Simulation summary

Task: estimate the HSE06 result for the point defect Pb_Sc (site 2 of 4) in Sc4Sr3O9 [R3] (1 in 8).
Answer: computed largest spacing between adjacent energy levels near the Fermi level 1.933 eV, computed gap between the highest occupied and lowest unoccupied levels 0.711 eV, total magnetization of the cell 1 Bohr magnetons and maximum site-projected spin moment 0.184 Bohr magnetons

Experimentally, FeBO3 (R-3c) has an ordered moment of 4.7 μB (for Fe, at 77 K).
Q: What does r2SCAN50 give for calcite-type ferric borate?
A: The computed largest spacing between adjacent energy levels near the Fermi level is 8.485 eV, the computed gap between the highest occupied and lowest unoccupied levels is 8.485 eV and the maximum site-projected spin moment is 4.452 Bohr magnetons.

Q: What does r2SCAN+rVV10 give for Sn2As2Se5 [P-3m1]?
A: The computed largest spacing between adjacent energy levels near the Fermi level is 0.247 eV and the computed gap between the highest occupied and lowest unoccupied levels is 0.247 eV.

As measured, undoped NiMoO4 (C2/m) has a band gap of 2.2 eV.
Q: What does HSE06 give for N substituting for O (site 3 of 5) in α-NiMoO4 [C2/m] (3.12% N) (remark: doubtful)?
A: The computed largest spacing between adjacent energy levels near the Fermi level is 1.861 eV.

In experiments on undoped Ga2S3 (monoclinic, Cc), the band gap is 3.05 eV (single crystal, 300 K, thermoreflectance).
Task: estimate the DD-RSH-CAM result for the point defect Li_Ga (site 1 of 2) in hexagonal gallium sesquisulfide (1 in 12).
Answer: computed largest spacing between adjacent energy levels near the Fermi level 3.449 eV and computed gap between the highest occupied and lowest unoccupied levels 3.449 eV

Measurements on undoped Al2O3 (θ, C2/m) find a band gap of 7.4 eV.
Q: What does HSE12 give for Re substituting for Al (4-fold site) in theta-Al2O3 [C2/m] (4.17% Re)?
A: The computed largest spacing between adjacent energy levels near the Fermi level is 3.613 eV, the computed gap between the highest occupied and lowest unoccupied levels is 3.613 eV, the total magnetization of the cell is 2 Bohr magnetons and the maximum site-projected spin moment is 1.102 Bohr magnetons.

Task: estimate the r2SCAN+rVV10 result for the point defect Al_Ge in GeSb4S7 [P-3m1] (1 in 4).
Answer: computed largest spacing between adjacent energy levels near the Fermi level 0.530 eV and computed gap between the highest occupied and lowest unoccupied levels 0.000 eV

When undoped Bi8K2Se13 (β, P21/m) is measured, the optical gap is 0.54 eV (approximate value, optical).
Q: What does r2SCAN give for the point defect Sb_Se (site 4 of 7) in Bi8K2Se13 [P-1] (1 in 26)?
A: The computed largest spacing between adjacent energy levels near the Fermi level is 0.620 eV and the computed gap between the highest occupied and lowest unoccupied levels is 0.000 eV.

Task: estimate the M06-SX result for half-Heusler PdTiGe.
Answer: computed largest spacing between adjacent energy levels near the Fermi level 0.975 eV and computed gap between the highest occupied and lowest unoccupied levels 0.975 eV

Task: estimate the HSE06 result for vanadium on the sulfur site in magnesium sulphate (MgSO4) [I-4] (1 in 4).
Answer: computed largest spacing between adjacent energy levels near the Fermi level 4.310 eV, computed gap between the highest occupied and lowest unoccupied levels 0.944 eV, total magnetization of the cell 1 Bohr magnetons and maximum site-projected spin moment 0.265 Bohr magnetons

Task: estimate the HSE06 result for Nb substituting for Sn in Sr2SnF8 [C2/m] (1 in 4).
Answer: computed largest spacing between adjacent energy levels near the Fermi level 4.162 eV, computed gap between the highest occupied and lowest unoccupied levels 2.694 eV and total magnetization of the cell 1 Bohr magnetons

Q: What does HSE06 give for the point defect As_S (site 1 of 4) in Zn3Hg3S4Se2 [Pmm2] (1 in 8)?
A: The computed largest spacing between adjacent energy levels near the Fermi level is 0.741 eV and the computed gap between the highest occupied and lowest unoccupied levels is 0.000 eV.

Q: What does HSE12s give for ordered Mg0.25Cd0.75Te [Pm]?
A: The computed largest spacing between adjacent energy levels near the Fermi level is 1.975 eV and the computed gap between the highest occupied and lowest unoccupied levels is 1.975 eV.

Task: estimate the HSE06 result for the point defect Cd_In (site 3 of 3) in ordered In0.75Al0.25Sb [R3m] (8.33% Cd).
Answer: computed largest spacing between adjacent energy levels near the Fermi level 0.552 eV and computed gap between the highest occupied and lowest unoccupied levels 0.000 eV

Task: estimate the optB88-vdW result for a neutral O interstitial in GaAl7P4As4 [P1] (32-atom cell).
Answer: computed largest spacing between adjacent energy levels near the Fermi level 1.409 eV and computed gap between the highest occupied and lowest unoccupied levels 1.409 eV

Q: What does r2SCAN0 give for the point defect Sn_Ge in ordered Ge0.125Si0.875 [Pmn21] (1 in 4)?
A: The computed largest spacing between adjacent energy levels near the Fermi level is 1.712 eV and the computed gap between the highest occupied and lowest unoccupied levels is 1.712 eV.

Task: estimate the MS2 result for the point defect N_O (3-fold site) in LiH3O2 [C2/m] (1 in 16).
Answer: computed largest spacing between adjacent energy levels near the Fermi level 4.315 eV and computed gap between the highest occupied and lowest unoccupied levels 0.121 eV

Q: What does HSE06 give for In3Sc2YN6 [P4/mmm]?
A: The computed largest spacing between adjacent energy levels near the Fermi level is 1.369 eV and the computed gap between the highest occupied and lowest unoccupied levels is 1.369 eV.

Q: What does optB86b-vdW give for the neutral point defect V_O (site 3 of 4) in ThBaP2O8 [C2/c] (48-atom cell)?
A: The computed largest spacing between adjacent energy levels near the Fermi level is 3.680 eV and the computed gap between the highest occupied and lowest unoccupied levels is 3.680 eV.

Q: What does r2SCAN+rVV10 give for K2NaYI6 [R3]?
A: The computed largest spacing between adjacent energy levels near the Fermi level is 3.916 eV and the computed gap between the highest occupied and lowest unoccupied levels is 3.916 eV.

Q: What does Hartree-Fock give for the point defect Se_Te (8-fold site) in SrTe2 [Pnma] (12.5% Se)?
A: The computed largest spacing between adjacent energy levels near the Fermi level is 4.694 eV and the computed gap between the highest occupied and lowest unoccupied levels is 4.694 eV.

As measured, undoped SnAlAgSe4 (tetragonal) has a band gap of 1.85 eV.
Task: estimate the PBEsol result for the point defect I_Se in SnAlAgSe4 [I-4] (1 in 20).
Answer: computed largest spacing between adjacent energy levels near the Fermi level 0.695 eV and computed gap between the highest occupied and lowest unoccupied levels 0.000 eV

Task: estimate the HSE06 result for ordered Sn0.1Ge0.3Si0.6 [I-4m2].
Answer: computed largest spacing between adjacent energy levels near the Fermi level 0.819 eV and computed gap between the highest occupied and lowest unoccupied levels 0.819 eV

Q: What does HISS give for InAl3P4 [R3m]?
A: The computed largest spacing between adjacent energy levels near the Fermi level is 2.125 eV and the computed gap between the highest occupied and lowest unoccupied levels is 2.125 eV.

Task: estimate the HSE06 result for the neutral point defect V_S (site 5 of 5) in Zn6S5Se [Pm] (24-atom cell).
Answer: computed largest spacing between adjacent energy levels near the Fermi level 2.267 eV and computed gap between the highest occupied and lowest unoccupied levels 2.267 eV

Task: estimate the MS2 result for the neutral point defect V_O (site 3 of 3) in wattersite Hg5CrO6 (24-atom cell).
Answer: computed largest spacing between adjacent energy levels near the Fermi level 0.983 eV and computed gap between the highest occupied and lowest unoccupied levels 0.983 eV

When undoped Ta2Zn3O8 (C2/c) is measured, the band gap is 4.5 eV (powder, UV-Vis diffuse reflectance).
Q: What does r2SCAN+D3(BJ) give for the point defect Bi_Zn (site 1 of 2) in Ta2Zn3O8 [C2/c] (1 in 6)?
A: The computed largest spacing between adjacent energy levels near the Fermi level is 2.768 eV and the computed gap between the highest occupied and lowest unoccupied levels is 0.575 eV.

Task: estimate the HSE06 result for AgMg2O6I [R3] (remark: doubtful).
Answer: computed largest spacing between adjacent energy levels near the Fermi level 2.325 eV

Task: estimate the HLE17 result for delafossite CuInO2 [R-3m].
Answer: computed largest spacing between adjacent energy levels near the Fermi level 0.886 eV and computed gap between the highest occupied and lowest unoccupied levels 0.886 eV

Measurements on As2Te3 (C2/m) find a band gap of 1.0 eV (monoclinic, 0 K).
Task: estimate the HSE06+D3(BJ) result for α-arsenic tritelluride.
Answer: computed largest spacing between adjacent energy levels near the Fermi level 0.723 eV and computed gap between the highest occupied and lowest unoccupied levels 0.723 eV

Task: estimate the AM05 result for a neutral K interstitial in RbKZnGe [Amm2] (32-atom cell).
Answer: computed largest spacing between adjacent energy levels near the Fermi level 0.300 eV and computed gap between the highest occupied and lowest unoccupied levels 0.000 eV

Q: What does HLE17 give for ordered MgSn0.5Si0.5N2 [P21]?
A: The computed largest spacing between adjacent energy levels near the Fermi level is 2.799 eV and the computed gap between the highest occupied and lowest unoccupied levels is 2.799 eV.